First-principles data

r2SCAN predicts that cobalt-site nickel in tetragonal intermetallic V6MnCo [P4/mmm] (1 in 4) has a lattice constant a of 4.112 Å, a c of 5.802 Å, an average nearest-neighbor distance at the 8-coordinate dopant site of 2.545 Å and a relative change in volume per atom of 0.247 %.
PBEsol gives tetragonal TbCoC (terbium cobalt carbide) [P4_2/mmc] a lattice constant a of 3.569 Å and a c of 6.768 Å. As measured, it has a = 3.652, c = 6.931 Å (X-ray diffraction).
r2SCAN gives trirutile WV2O6 a lattice constant a of 4.624 Å and a c of 8.850 Å. As measured, it has a = 4.629, c = 8.912 Å (trirutile, X-ray powder diffraction).
r²SCAN+rVV10 gives trigonal Nb1 Se7 Te1 W3 [P3m1] a lattice constant a of 3.369 Å and a c of 26.31 Å.
r2SCAN predicts that indium-site lead (6-fold site) in a sheet of In3Se4 (indium selenide) (1 in 12) has a lattice constant a of 4.023 Å, a geometric thickness (center to center of the outermost atoms) of 9.851 Å, an average nearest-neighbor distance at the 6-coordinate dopant site of 2.968 Å and a relative change in area per atom of 0.718 %.
r2SCAN gives strontium-site lanthanum in orthorhombic intermetallic Sr2Cu3InSn4 [C222] (1 in 6) a lattice constant a of 6.351 Å, a b-axis length of 6.353 Å, a c of 11.59 Å, an average nearest-neighbor distance at the 16-coordinate dopant site of 3.533 Å and a relative change in volume per atom of -0.495 %.
r2SCAN gives Nb4W2C5 [C2] a lattice constant a of 5.406 Å, a b-axis length of 9.497 Å and a c of 5.380 Å.
PBEsol predicts that trigonal Ge5 Se5 Sn1 Te1 [P3m1] has a lattice constant a of 4.005 Å and a c of 20.09 Å.